orthorhombic Sc4CuRuAg4 in Cmmm
functional: HSE06
calculated band-gap energy: 0.00 eV

monoclinic Hf6Al3C2N in C2/m
functional: rev-vdW-DF2
N(E) within ~0.4 eV of EF: 0.317 states/eV per atom

tetragonal Ta3Cr2 in I4/mmm
functional: HLE17
calculated band-gap energy: 0.00 eV

tetragonal Lu3Zn2Ga in P4/mmm, using the Y3Zn2Ga cell parameters
functional: HSE06
calculated band-gap energy: 0.00 eV

rhombohedral Lu2C3N6 in R-3c
functional: HSE06
lowest optical phonon frequency at Γ (imaginary shown as negative): 55.68 1/cm

orthorhombic ordered Cd0.25Zn0.75S in Pmm2
functional: r2SCAN
lowest optical phonon frequency at Γ (imaginary shown as negative): 57.80 1/cm
lattice thermal conductivity at room temperature, averaged over x, y and z: 13.34 W/(m·K)
mean phonon thermal conductivity κph at room temperature, excluding phonon-isotope scattering: 14.11 W/(m·K)

tetragonal Rh2PtInB in P4/mmm, using the Rh2NiInB cell parameters
functional: PBEsol
remark: doubtful: the average over energy may be far from the value at the Fermi level itself, and can even change the other way
N(E) within ~0.2 eV of EF: 0.206 states/eV per atom

rhombohedral Mg2Cd3S3Te2 in R3m, under uniaxial strain of +1.6% in the [11-20] direction, other dimensions fixed
functional: HSE06
remark: without LO-TO splitting
top zone-centre optical mode: 363 1/cm

monoclinic Pb2Ge3C in Cm, at 4 GPa
functional: rMS-RPBEl
calculated band-gap energy: 0.00 eV

Ta2Ru2IrCo3 in C2/m
functional: PET-OMat-S (machine-learned potential)
ΔEf: -0.26 eV atom⁻¹

tetragonal CaMgZn2In in I-4m2
functional: SG4
cell volume per atom: 21.7 A^3/atom

orthorhombic PtNi3Al4 in Cmmm
functional: LDA
calculated band-gap energy: 0.00 eV

tetragonal LaPtGaN in P4/nmm
functional: HSE06
remark: without LO-TO splitting
top zone-centre optical mode: 612 1/cm

trigonal CsIn5Bi2 in P3m1, using the CsNa5Bi2 cell parameters
functional: r2SCAN
remark: without LO-TO splitting
top zone-centre optical mode: 139 1/cm

orthorhombic Rb2PdO2 in Immm
functional: LDA
remark: doubtful: it includes the strain energy of another functional's geometry
ΔEf: -1.21 eV atom⁻¹

cubic dimagnesium silicide in Fm-3m
functional: PBEsol
lattice thermal conductivity at room temperature, averaged over x, y and z: 11.08 W/(m·K)
mean phonon thermal conductivity κph at room temperature, excluding phonon-isotope scattering: 11.81 W/(m·K)
experiment: thermal conductivity 7.91 W/(m K)

orthorhombic silicon(IV) selenide in Ibam, at 8 GPa
functional: HSE06+D3
calculated band-gap energy: 1.90 eV
experiment: SiSe2 (phase not stated) at ambient pressure: band gap 2.4 eV

tetragonal ScY4N5 in I4/m
functional: r2SCAN
remark: without LO-TO splitting
top zone-centre optical mode: 513 1/cm

InGa4Al2P7 in R3m
functional: r2SCAN
cell length a: 3.904 angstrom
cell length c: 67.12 angstrom
density: 3.737 g/cm^3
mean NN distance: 2.373 angstrom

monoclinic ZnCd2C3N6 in C2/m
functional: r2SCAN
calculated band-gap energy: 2.73 eV

cubic ScHfAl4 in F-43m
functional: vdW-DF-cx
B0: 108 GPa

tetragonal NaLiS in P4/nmm
functional: PBEsol+D3(BJ)
calculated band-gap energy: 3.37 eV

LiSbTe2 in R-3m
functional: PET-OMat-S (machine-learned potential)
cell volume per atom: 28.8 A^3/atom

monoclinic Ag2VPO6 in C2/m, under biaxial strain of +2% in the (010) plane
functional: MACE-MPA-0 (machine-learned potential)
cell volume per atom: 13.7 A^3/atom
experiment: unstrained Ag2VPO6 (C2/m): volume 12.33 Å³/atom (diffraction)

monoclinic Ba3SrPd4Ag2 in C2
functional: PET-OMAD-S (machine-learned potential)
B0: 52 GPa

K2NbAsO6 in Fm-3m
functional: mBJ
remark: doubtful
reciprocal of the direction-averaged inverse hole effective mass: 1.642 m_0

In6BiSb2Te2Se in C2/m
functional: PET-MAD-S 1.6 (machine-learned potential)
ΘD (elastic): 208.4 K

trigonal Mg2Cd4SeTe5 in P3m1
functional: r2SCAN-L
reciprocal of the direction-averaged inverse hole effective mass: 0.314 m_0

rhombohedral ordered GaAs0.8Sb0.2 in R3m, at 6 GPa
functional: PBEsol
remark: without LO-TO splitting
top zone-centre optical mode: 289 1/cm

orthorhombic La2AgPt5Al4 in Cmmm
functional: HSE06
remark: doubtful
N(E) within ~0.4 eV of EF: 0.389 states/eV per atom

trigonal In3Al3NP5 in P3m1, at 1.5 GPa
functional: HISS
cell volume per atom: 20.6 A^3/atom

orthorhombic LaNi2PN in Cmcm
functional: HISS+SOC
calculated band-gap energy: 0.00 eV